compound  space group  case  theory  remark  result  experimental value
W2SSe3  P-6m2  neutral Se-on-S antisite, 36-atom cell  LDA  -  calculated maximum gap around the Fermi energy 0.627 eV; calculated occupied-unoccupied gap 0.627 eV  -
Y₃ScIn₄Al₄N₁₂  P3m1  neutral N vacancy (site 1 of 6), 24-atom cell  PBE  doubtful  calculated maximum gap around the Fermi energy 0.275 eV  -
MgZnO2  C2/m  -  r2SCAN0  -  calculated maximum gap around the Fermi energy 5.112 eV; calculated occupied-unoccupied gap 5.112 eV  MgZnO2 (alloy, P63mc): band gap = 4.5 eV (film)
GeSi₂O₆  C2  -  mBJ  -  calculated maximum gap around the Fermi energy 7.256 eV; calculated occupied-unoccupied gap 7.256 eV  -
In₂GaAlP₄  Cm  -  HSE06  -  calculated maximum gap around the Fermi energy 2.064 eV; calculated occupied-unoccupied gap 2.064 eV  Al0.25Ga0.25In0.5P (alloy, F-43m): band gap = 2.25 eV (disordered alloy, at direct-indirect crossover composition)
ordered Al₀.₂₅In₀.₇₅Se  -  substitutional Sn impurity at the In site (site 2 of 3) in a sheet, 1 in 9  HSE06  -  calculated maximum gap around the Fermi energy 0.824 eV; calculated occupied-unoccupied gap 0.772 eV; total magnetic moment per cell 1 Bohr magnetons; highest spin moment of any atom 0.160 Bohr magnetons  -
Zn3S2Se  Cm  neutral Zn vacancy (site 5 of 6), 36-atom cell  LDA  doubtful: the moment doesn't fit the electron count, so bands are partly filled on this k-mesh  calculated maximum gap around the Fermi energy 1.510 eV; calculated occupied-unoccupied gap 0.000 eV  -
InSc₃Al₂N₆  P3m1  substitutional Pb impurity at the Sc site (site 2 of 3), 1 in 9  HSE06  -  calculated maximum gap around the Fermi energy 1.254 eV; calculated occupied-unoccupied gap 0.919 eV; total magnetic moment per cell 1 Bohr magnetons; highest spin moment of any atom 0.221 Bohr magnetons  -
Sc₂MnSe₄  I4₁/amd  substitutional Zn impurity at the Mn site, 1 in 4  B3LYP  -  calculated maximum gap around the Fermi energy 1.755 eV; calculated occupied-unoccupied gap 1.755 eV; total magnetic moment per cell 15 Bohr magnetons; highest spin moment of any atom 4.406 Bohr magnetons  -
SnSi₂O₆  C2  neutral Sn vacancy, 36-atom cell  B3LYP  doubtful  calculated maximum gap around the Fermi energy 3.141 eV  -
ZrO₂ (zirconia)  Ccce  under +1.5% of biaxial strain in the (110) plane  HSE06  -  calculated maximum gap around the Fermi energy 5.656 eV; calculated occupied-unoccupied gap 5.656 eV  unstrained ZrO2 (monoclinic, P21/c): band gap = 5.83 eV (direct)
WMoS₂Se₂  P3m1  -  LDA  -  calculated maximum gap around the Fermi energy 0.548 eV; calculated occupied-unoccupied gap 0.548 eV  WMoS2Se2 (alloy, P63/mmc): optical gap = 1.74 eV (nanostructure, UV-Vis absorbance)
rock-salt PbTe  Fm-3m  neutral H interstitial, 32-atom cell  PBEsol  -  calculated maximum gap around the Fermi energy 0.380 eV; calculated occupied-unoccupied gap 0.000 eV  undoped PbTe (rock salt, Fm-3m): band gap = 0.19 eV (4 K, earlier experiment)
Cu₂ZnSnS₄ (CZTS)  I4̄2m  substitutional Ga impurity at the Sn site, 1 in 4  PBE+U  -  calculated maximum gap around the Fermi energy 0.605 eV; calculated occupied-unoccupied gap 0.000 eV  -
ordered Ga₀.₅Al₀.₅As  P1  neutral Ga vacancy (site 1 of 2), 32-atom cell  HSE06  -  calculated maximum gap around the Fermi energy 1.211 eV; calculated occupied-unoccupied gap 0.052 eV; total magnetic moment per cell 2.999 Bohr magnetons; highest spin moment of any atom 0.309 Bohr magnetons  -
Cs₂Ni₃Se₄  Fmmm  neutral Ni vacancy (site 2 of 2), 36-atom cell  HSE06  -  calculated maximum gap around the Fermi energy 0.903 eV; calculated occupied-unoccupied gap 0.284 eV; highest spin moment of any atom 0.240 Bohr magnetons  -